DFT results

Q: What does optPBE-vdW give for RePd5 in Cmmm, No. 65 (+1.2% equibiaxial strain in (001))?
A: The cell volume per atom is 15.4 Å^3/atom.

Q: What does r²SCAN give for IrAgCu2Al4 in P3m1, No. 156 (under uniaxial strain of -1.6% in the [0001] direction)?
A: The cell volume per atom is 14.8 Å^3/atom.

Q: What does r²SCAN give for ZnInSbTe in R3m, No. 160?
A: The cell volume per atom is 32.1 Å^3/atom.

Q: What does PET-OMat-S (machine-learned potential) give for MnFe2Pt2Ni5 in P4mm, No. 99?
A: The cell volume per atom is 12.3 Å^3/atom.

Q: What does WC give for BaMg5Ga2 in Immm, No. 71?
A: The cell volume per atom is 24.8 Å^3/atom.

Task: estimate the r²SCAN result for CuBr2 in I-42d, No. 122.
Answer: cell volume per atom 27.0 Å^3/atom
When CuBr2 (C2/m) is measured, the volume is 25.58 Å³/atom (293 K, diffraction).

Q: What does r2SCAN+D3(BJ) give for TiSn2Pt2Se10 in C2/m, No. 12 (at p = 6 GPa)?
A: The cell volume per atom is 21.0 Å^3/atom.

Task: estimate the HSE result for Ta4Mo3Ir in Pmmm.
Answer: cell volume per atom 16.4 Å^3/atom

Task: estimate the SevenNet-0 (machine-learned potential) result for tetragonal BaTiO3 in P4mm.
Answer: cell volume per atom 13.6 Å^3/atom
As measured, it has a volume of 12.81 Å³/atom (298 K, diffraction).

Task: estimate the r2SCAN+SOC result for AgPd2Zn in Fm-3m, No. 225 (initial structure: I4/mmm).
Answer: cell volume per atom 15.0 Å^3/atom

Q: What does SevenNet-l3i5 (machine-learned potential) give for In3NAs2 in Imm2, No. 44?
A: The cell volume per atom is 23.8 Å^3/atom.

Task: estimate the GGA-PBEsol result for antifluorite Mg2Ge in Fm-3m, No. 225 (under uniaxial strain of -1% in the [001] direction).
Answer: cell volume per atom 21.3 Å^3/atom

Task: estimate the GGA-PBEsol result for Pb4TiRuO8 in Cmmm, No. 65.
Answer: cell volume per atom 13.8 Å^3/atom

Q: What does r²SCAN give for MgTi4N5 in Immm, No. 71?
A: The cell volume per atom is 9.5 Å^3/atom.

Task: estimate the PBEsol+U result for Sr2UMgO6 in Fm-3m, No. 225.
Answer: cell volume per atom 13.8 Å^3/atom

Q: What does r²SCAN give for AuPd4 in R-3m, No. 166?
A: The cell volume per atom is 15.4 Å^3/atom.

Task: estimate the rVV10 result for VMnFeGa in F-43m (+3.6% uniaxial strain along [111]).
Answer: cell volume per atom 12.3 Å^3/atom

Task: estimate the r²SCAN result for RbLiCuAs in P21/m, No. 11 (+1% equibiaxial strain in (001)).
Answer: cell volume per atom 25.7 Å^3/atom

Task: estimate the PET-OMat-S (machine-learned potential) result for Ag6Cu3AlIn2 in C2/m, No. 12.
Answer: cell volume per atom 16.9 Å^3/atom

Task: estimate the vdW-DF-cx result for Ca2PbCl6 in P-31m, No. 162 (-0.75% equibiaxial strain in (0001)).
Answer: cell volume per atom 28.6 Å^3/atom

Task: estimate the r²SCAN result for rhombohedral perovskite LaCoO3 (-1% equibiaxial strain in (0001)).
Answer: cell volume per atom 10.9 Å^3/atom
Experimentally, unstrained LaCoO3 (Pm-3m) has a volume of 11.15 Å³/atom (diffraction).

Task: estimate the r²SCAN result for B4NP2Sb in Pm, No. 6.
Answer: cell volume per atom 11.7 Å^3/atom

Task: estimate the PET-OMat-S (machine-learned potential) result for In4AlN3As2 in Cm, No. 8 (under uniaxial strain of -1% in the [010] direction).
Answer: cell volume per atom 19.0 Å^3/atom

Q: What does r²SCAN give for PtPd2NiGe4 in Pm, No. 6 (under uniaxial strain of +3% in the [001] direction)?
A: The cell volume per atom is 15.7 Å^3/atom.

Task: estimate the r²SCAN result for CdAlNO in Pmc21, No. 26.
Answer: cell volume per atom 12.8 Å^3/atom

Q: What does r2SCAN+D4 give for C5H10N2Te2 in C2/c, No. 15 (at p = 6 GPa)?
A: The cell volume per atom is 8.6 Å^3/atom.

Q: What does GGA-PBEsol give for Au5Al in P4/mmm, No. 123?
A: The cell volume per atom is 16.7 Å^3/atom.

Q: What does HSE06+D3(BJ) give for Ti4Se6TeS in P1, No. 1?
A: The cell volume per atom is 20.6 Å^3/atom.

Q: What does r²SCAN give for Ag2ZnAlTe4 in C2?
A: The cell volume per atom is 30.3 Å^3/atom.

Q: What does MACE-MPA-0 (machine-learned potential) give for MoRuSi in P-6m2, No. 187?
A: The cell volume per atom is 14.0 Å^3/atom.

Q: What does GGA-PBEsol give for Y2ScZn6Al6 in Fmmm (-2.4% uniaxial strain along [001])?
A: The cell volume per atom is 17.3 Å^3/atom.

Task: estimate the PET-OMAD-S (machine-learned potential) result for PdO2F in C2221, No. 20.
Answer: cell volume per atom 11.3 Å^3/atom